Simulation summary

1. RbBiS₂ (rubidium bismuth sulfide) (space group R-3m): HSE06+D3 theoretical VBM–CBM gap 2.1 eV; vs measured: band gap 1.36 eV (300 K, thermal gap)
2. La-Co-Ga compound LaCoGa (space group Pnma), (101) face: r²SCAN E_ad (intact N₂, r2SCAN) -1.37 eV
3. SrCa(O₂)(OH)₂ (space group P2/m): r2SCAN+rVV10 self-trapping energy E_ST of a hole 1.36 eV, self-trapped hole (STH) level above E_v 2.90 eV
4. Na₂InGaGe₄N₈ (space group P1): HSE06 theoretical E_g (direct) 3.02 eV, theoretical band gap including spin-orbit coupling 2.91 eV
5. Zr₈O₃N₂ (space group C2/m), (100) face: r²SCAN specific surface energy 1.6 J/m2
6. Cs₂CaMgF₆ (cesium calcium magnesium fluoride) (space group Pm-3m): r2SCAN+rVV10 formation energy -3.7 eV per atom
7. In2WO4 (space group P212121), (011) surface: r2SCAN+rVV10 E_vac − E_VBM 5.6 eV
8. Ba₄P₂S (space group Pnma), (001) face: r²SCAN (remark: on (001), with the saddle 0.04 eV below the gas) dissociative adsorption barrier of gas-phase H₂ (r2SCAN) 0 eV
9. NiB (space group Cmcm), (010) surface: RPBE energy of carbon adsorption with the revised Perdew–Burke–Ernzerhof (RPBE) functional 3.01 eV
10. Ti5Re2O14 (space group P21/c): r²SCAN crystal density 6.26 g/cm^3, energy relative to the most stable decomposition products 37 meV atom⁻¹, energy of cohesion 6.54 eV per atom
11. BiIn₂O₃F₃ (space group P2₁2₁2): r2SCAN+rVV10 crystal density 7.61 g/cm^3, energy of cohesion 4.34 eV per atom
12. Li₄Sc₇Zr₁₀N₁₉ (lithium scandium zirconium nitride) (space group P-3m1): r²SCAN formation energy -1.9 eV per atom
13. chalcopyrite MgSnAs₂ (space group I-42d): r²SCAN incompressibility 53 GPa
14. Ca-Zr compound CaZr₃₅ (space group P-6m2): r²SCAN formation energy 0.0 eV per atom
15. La(CO3)F (space group P-62c): r2SCAN, of the electrons alone, at long wavelengths index of refraction (n) 1.779, birefringence δ 0.105
16. Ru₂Se₃S (space group P2₁): HSE06 net magnetic moment μ 0.0 μ_B/atom
17. Ta-Pt compound Ta₃Pt₂ (space group I4/mmm): r²SCAN average volume per atom 17 A^3/atom
18. Ba-Sr-La-Ga compound Ba₂SrLa₅Ga₁₂ (space group Pmm2): r2SCAN+rVV10 theoretical VBM–CBM gap 0.0 eV
19. Ca₄GeSiO₈ (space group P2₁/m): r2SCAN+rVV10 formation energy -3.1 eV per atom
20. monoclinic yttrium sesquioxide (space group C2/m), H interstitial: r²SCAN binding energy of an extra hydrogen atom to the host lattice -2.30 eV, relaxation volume Ω_rel of an interstitial hydrogen atom 1.7 Å³, difference in total cell magnetic moment (with minus without one interstitial H atom) 1 Bohr magnetons
21. diniobium pentoxide (space group C2): r²SCAN modulus of elasticity in shear 65 GPa, Young's modulus of elasticity 172 GPa; vs measured: Nb2O5 (P2/m): shear modulus 58.5 GPa (polycrystal, 295 K, sonic resonance); Nb2O5 (phase not stated): Young's modulus 150 GPa (ceramic, 293 K, hot pressed, approximate value)
22. stannite-type AZTS: r²SCAN r2SCAN-calculated ε_inf 6.90
23. K₂Pd₆Si (potassium palladium silicide) (space group Fm-3m), (331) face: r²SCAN work function 2.5 eV
24. La₆TcO₁₂ (lanthanum technetium oxide) (space group R-3): r²SCAN formation energy -3.3 eV per atom
25. orthorhombic Ag2SO4 (space group Fddd): r²SCAN net magnetic moment μ 0.0 μ_B/atom
26. Pt-Ga compound Pt₅Ga₃ (space group Pmma): r²SCAN formation energy -0.6 eV per atom
27. Zr3Zn3N (space group Fd-3m): r²SCAN incompressibility 139 GPa
28. PbO (space group Cmcm), start: r²SCAN: GW (G0W0@r2SCAN) theoretical VBM–CBM gap 3.2 eV; vs measured: PbO (α-PbO litharge, tetragonal, P4/nmm): band gap 1.92 eV
29. P₁₅S₂ (space group P2₁/c): r2SCAN+rVV10 exfoliation energy 19.2 meV/Å²
30. dicobalt nitride (space group Pbcn): r²SCAN net magnetic moment μ 0.0 μ_B/atom
31. Zn3Mn2Ta6O20 (space group P1): r2SCAN+U formation energy -2.8 eV per atom
32. Ca-Mg compound Ca₆Mg₂₃ (space group Fm-3m): PBEsol incompressibility 32 GPa